Simulation summary

Experimentally, FeB (Pnma) has an ordered moment of 1.1 μB (for Fe, 4 K, magnetisation). Within r2SCAN, β-iron monoboride [Pnma, #62] is found to have a N(E) within ~0.4 eV of E_F of 0.566 states/eV per atom, a spin polarization near E_F of -38.98 % and a largest atomic spin magnetic moment of 2.002 μB.
NbMo3C2N2 [P3m1, #156] ((0001) biaxial strain, ε_∥ = +1.2%) was studied in LDA, where its N(E) within ~0.4 eV of E_F equals 0.311 states/eV per atom.
Within GFN1-xTB (tight binding), a 2D form of NbSe2 (niobium(IV) selenide) is found to have a N(E) within ~0.4 eV of E_F of 1.103 states/eV per atom.
Neutral interstitial H (H_{i}) in Ti3WCN [Imm2, #44] (30-atom supercell) was studied in BLYP, where its N(E) within ~0.4 eV of E_F equals 0.552 states/eV per atom.
A neutral Hf-on-Ta antisite defect (Hf_{Ta}) in hafnium tantalum carbide HfTaC2 [R-3m, #166] (28-atom supercell) was studied in LDA, where its N(E) within ~0.4 eV of E_F equals 0.253 states/eV per atom.
Within rev-vdW-DF2, Td-tungsten telluride is found to have a N(E) within ~0.4 eV of E_F of 0.272 states/eV per atom.
A Pb dopant on an Al site (Pb_{Al}) in tungsten aluminum gallium boride W2AlGaB2 [C2, #5] (1/5 substitution) was studied in PBEsol, where its N(E) within ~0.4 eV of E_F equals 0.233 states/eV per atom.
the lanthanum bismuth oxide La2BiO2 [I4/mmm, #139] was studied in r2SCAN, where its N(E) within ~0.4 eV of E_F equals 0.165 states/eV per atom.
A Bi dopant on a Ta site (Bi_{Ta}) in ordered Ta0.5Nb0.5P [Pmm2, #25] (1/8 substitution) was studied in PBE, where its N(E) within ~0.4 eV of E_F equals 0.347 states/eV per atom.
Within PBEsol+D3(BJ), a neutral Cu-on-Al antisite defect (Cu_{Al}) (next to 5 Al and 6 Cu) in η2-AlCu (30-atom supercell) is found to have a N(E) within ~0.4 eV of E_F of 0.220 states/eV per atom.
A neutral Hf vacancy (6-fold site) in Hf3Ge2 [P4/mbm] (30-atom cell) was studied in PBE, where its N(E) within ~0.4 eV of E_F equals 0.609 states/eV per atom.
the strontium silicide SrSi6 [Cmcm, #63] was studied in LAK, where its N(E) within ~0.4 eV of E_F equals 0.213 states/eV per atom.
Within PBEsol, a neutral Fe-on-Pd antisite defect (Fe_{Pd}) in L12 Pd3Fe [Pm-3m, #221] (32-atom supercell) is found to have a N(E) within ~0.4 eV of E_F of 0.940 states/eV per atom, a spin polarization near E_F of -46.47 %, a net magnetic moment of the simulation cell (spin only) of 36.04 μB and a largest atomic spin magnetic moment of 3.260 μB.
Within PBEsol, a neutral Zr self-interstitial (Zr_{i}) in beta-zirconium monosilicide (24-atom supercell) is found to have a N(E) within ~0.4 eV of E_F of 0.447 states/eV per atom.
Within r2SCAN, a neutral Th vacancy in Th2Co17 [R-3m] (38-atom cell) is found to have a N(E) within ~0.4 eV of E_F of 0.922 states/eV per atom, a spin polarization near E_F of -66.98 %, a net magnetic moment of the simulation cell (spin only) of 56.82 μB and a largest atomic spin magnetic moment of 2.034 μB.
The neutral Ge vacancy (V_{Ge}) (next to 4 Ge) in lead germanide PbGe3 [P-4m2, #115] (32-atom supercell) was studied in PBE, where its N(E) within ~0.4 eV of E_F equals 0.360 states/eV per atom.
intermetallic Mg3LiAu2 [P-3m1, #164] was studied in WC, where its N(E) within ~0.4 eV of E_F equals 0.285 states/eV per atom.
Within SCAN, a Pt dopant on a Co site (Pt_{Co}) in CoSi2 (cobalt disilicide) [R-3m, #166] (-1% (111) epitaxial strain, dopant fraction 1/8) is found to have a N(E) within ~0.4 eV of E_F of 0.293 states/eV per atom.
V substituting for Hf (next to 1 C and 2 N) in Hf4CN [Cmmm] (6.25% V) was studied in rSCAN, where its N(E) within ~0.4 eV of E_F equals 0.442 states/eV per atom.
A Ge dopant on a Cu site (Ge_{Cu}) in intermetallic NiCu [Pm-3m, #221] (12.5% Ge doping) was studied in PBEsol, where its N(E) within ~0.4 eV of E_F equals 0.676 states/eV per atom.
Within r²SCAN+D3(BJ)-ATM, the tantalum tungsten silicide TaW2Si6 [C2/m, #12] is found to have a N(E) within ~0.4 eV of E_F of 0.212 states/eV per atom.
Within PBEsol, SiSn [R3m] (remark: doubtful) is found to have a N(E) within ~0.4 eV of E_F of 0.129 states/eV per atom.
intermetallic Zr2WMoAl12 [Pmmm, #47] was studied in AM05, where its N(E) within ~0.4 eV of E_F equals 0.348 states/eV per atom.
An O dopant on a N site (O_{N}) (site 1 of 2) in B3N2P [P3m1, #156] (25% O doping) was studied in LDA, where its N(E) within ~0.4 eV of E_F equals 0.071 states/eV per atom.
Within PBEsol, the hafnium niobium titanium oxide HfNbTi2O8 [Cmm2, #35] (remark: doubtful) is found to have a N(E) within ~0.4 eV of E_F of 0.345 states/eV per atom and a spin polarization near E_F of 38.00 %.
Within PBEsol, ordered PtGe0.5Si0.5 [Pmc21, #26] (at a (001) biaxial strain of +1%, indices referred to the ordered structure's axes) is found to have a N(E) within ~0.4 eV of E_F of 0.258 states/eV per atom.
Sn2Si4CGe5 [P1] was studied in WC, where its N(E) within ~0.4 eV of E_F equals 0.128 states/eV per atom.
Within SCAN, TaMoCN [P3m1, #156] is found to have a N(E) within ~0.4 eV of E_F of 0.298 states/eV per atom.
Within PBEsol, neutral interstitial O (O_{i}) in hafnium germanide Hf2Ge [I4/mcm, #140] (24-atom supercell) is found to have a N(E) within ~0.4 eV of E_F of 0.430 states/eV per atom.
Within r2SCAN, ordered NiGe0.5Si0.5 [Pmm2, #25] is found to have a N(E) within ~0.4 eV of E_F of 0.436 states/eV per atom.
the potassium lead phosphide K2PbP3 [R-3m, #166] was studied in r2SCAN (remark: doubtful), where its N(E) within ~0.4 eV of E_F equals 0.303 states/eV per atom.
Cu at a substitutional site (Cu_{Ni}) in fcc nickel (1/27 substitution) was studied in LDA, where its N(E) within ~0.4 eV of E_F equals 1.495 states/eV per atom, its spin polarization near E_F equals -61.13 % and its largest atomic spin magnetic moment equals 0.653 μB.